formula	space group	system	measured	functional	remark	result
ordered Mg₀.₅Zn₀.₅O	#8	+1% (010) biaxial strain	-	GGA-PBEsol	-	E_strain 1.186 meV per atom; mean in-plane stress σ∥ (positive = tensile) 1.775 GPa
A15 V₃Sn	-	-	-	GGA-PBE	-	mean density of states in a window of roughly ±0.2 eV centred on EF 1.492 states/eV per atom
RuCoNi₂Si₈	#10	-1.2% (001) biaxial strain	-	GGA-PBE	-	computed E_gap 0.00 eV
TiMoTe₄	#164	-3% (0001) biaxial strain	-	revTPSS	-	mean density of states in a window of roughly ±0.4 eV centred on EF 0.537 states/eV per atom
Al₂InN₃	#164	-	-	DFT-LDA	-	average electron effective mass 0.35 mₑ
WPO₅	#62	+1% (001) biaxial strain	WPO5 (Pnma): a = 11.188, b = 5.228, c = 6.558 Å (single crystal, single-crystal X-ray diffraction at room temperature, on the paper's own axes)	GGA-PBEsol	-	cell length a 11.34 angstrom; lattice parameter b 5.377 angstrom; lattice parameter c 6.563 angstrom; calculated density 4.893 g cm⁻³; mean NN distance 1.627 angstrom; min. W–1NN distance 1.863 angstrom
vacancy-ordered double perovskite cesium titanium(IV) chloride	-	6 GPa	-	PBE0	-	computed Eg^dir 4.247 eV
TiCo2Al	P4/mmm	+1% biaxial strain in the (001) plane	-	GGA-PBE	doubtful	mean density of states in a window of roughly ±0.2 eV centred on EF 0.610 states/eV per atom; spin polarisation of the electronic states near the Fermi level 34.86 %
Pb2ZrHfO6	P4/mmm	at 6 GPa	-	GGA-PBE	-	volumetric strain -3.419 %
TeSe₁₁	#5	+2.4% biaxial strain in (001), no Poisson relaxation	-	HSE06@PBE	-	computed E_gap 0.99 eV
ordered MoS₁.₅Se₀.₅	#156	[1-100] axis strained uniaxially by -0.5%	-	rev-vdW-DF2	-	computed Eg^dir 1.353 eV
KO3Br	R3m	-	-	PBE+D3(BJ)	-	computed Eg^dir 3.588 eV